BaMgVF6 (space group Cccm); r2SCAN+U; largest atom-resolved magnetic moment 2.22 Bohr magnetons; magnetisation μ0M 0.00 T; energy of the lowest non-ferromagnetic order relative to the ferromagnetic state -56 meV per magnetic atom
cubic FeBe2 (space group No. 227); r²SCAN; V/N 9 Å³/atom; vs measured: FeBe2 (P63/mmc): volume = 8.84 Å³/atom (diffraction)
Mn4Nb8O7 (space group Cmmm); r²SCAN; total magnetic moment per atom 0.0 μB per atom
FrRbKAs (space group F-43m); r²SCAN; total magnetic moment per atom 0.0 μB per atom
D019 Fe3Ge; r²SCAN; mass per unit volume 8.14 g/cm³; E_coh 4.51 eV per atom; density of states at the Fermi energy 0.536 per eV per atom
triclinic Gd4NiCr2TiO12 (space group No. 2); GGA-PBEsol; mass per unit volume 7.76 g/cm³; decomposition energy (negative if stable) 26 meV/atom
trigonal ordered CuTe0.2S0.8 (space group No. 164); r2SCAN+rVV10; enthalpy of formation -0.2 eV per atom
CaCuO2 (space group P6122); r2SCAN+U; V/N 13 Å³/atom
hexagonal SmFe4B (space group No. 191); r²SCAN; mass per unit volume 7.94 g/cm³; decomposition energy (negative if stable) 37 meV/atom; density of states at the Fermi energy 0.45 per eV per atom
Ga2HfTaN5 (space group Pmc21); r²SCAN; mass per unit volume 9.13 g/cm³; decomposition energy (negative if stable) 66 meV/atom; E_coh 5.97 eV per atom
monoclinic La3MoS6 (space group No. 11); r2SCAN+rVV10; enthalpy of formation -2.1 eV per atom
monoclinic GeS2 (space group No. 15); r2SCAN+rVV10; V/N 24 Å³/atom; vs measured: GeS2 (I-42d): volume = 22.88 Å³/atom (diffraction)
tetragonal Ca3AlN3 (space group No. 123); r²SCAN; total magnetic moment per atom 0.0 μB per atom
orthorhombic Y4FeTaO10 (space group No. 26); r2SCAN+U; V/N 13 Å³/atom
orthorhombic Sr2NiGa5Si (space group No. 38); r²SCAN; enthalpy of formation -0.5 eV per atom
monoclinic Fe3TaSe5 (space group No. 7); r2SCAN+rVV10; enthalpy of formation -0.5 eV per atom